[PW91] ZrN [P63/mmc]: volume = 12.0 Å³ per atom; vs experiment: ZrN (Fm-3m): volume 11.99 Å³/atom (diffraction)
[DFT-r2SCAN] C₂Cr₂HfN₂Zr [P3m1], SL with (m, n) = (1, 1) (remark: not the ground state): electronic DOS in a window of about ±0.4 eV centered on the Fermi energy = 0.483 states/eV per atom, spin polarization P close to the Fermi level = 47.42 %, maximum local spin moment = 2.054 μ_B
[GFN1-xTB (tight binding)] S₂W [P6₃/mmc]: volume = 17.1 Å³ per atom; vs experiment: volume 17.68 Å³/atom (diffraction)
[revPBE+D3(BJ)] CuI, 2D sheet: valence band maximum below the vacuum level = 4.60 eV
[DFT (LDA)] cubic perovskite MgAgF3 [Pm-3m] (remark: doubtful): hole conductivity effective mass (directional harmonic mean) = 2.895 mₑ
[DFT-r2SCAN] In2PAs [P-4m2]: volume = 27.1 Å³ per atom
[DFT-PBEsol] A15 GaNb₃: volume = 16.8 Å³ per atom; vs experiment: volume 17.21 Å³/atom (diffraction)
[PBE+D3(BJ)] In₂Te₃, 2D sheet, bilayer, parallel stacking, Te over In: computed band gap = 0.00 eV
[DFT-PBEsol] AgCl₂Na [Pmmm], SL with (m, n) = (3, 3): VRH shear modulus G = 11.22 GPa, E_Hill = 30.61 GPa, ν_VRH = 0.363, aggregate compressional wave velocity VP = 3.624 km/s, shear sound speed (polycrystalline) = 1.678 km/s, Debye temperature derived from elastic moduli = 203.9 K
[r²SCAN+rVV10] N₃NbTa₂ [P-62m]: electronic DOS in a window of about ±0.4 eV centered on the Fermi energy = 0.056 states/eV per atom
[r²SCAN+rVV10] Bi₂GeSeTe₃, 2D sheet (remark: doubtful): valence band maximum below the vacuum level = 4.92 eV
[r²SCAN+rVV10] BiSbSeTe₂, 2D sheet, two monolayers in the same orientation, tellurium above tellurium (remark: doubtful): conduction band minimum below the vacuum level = 4.38 eV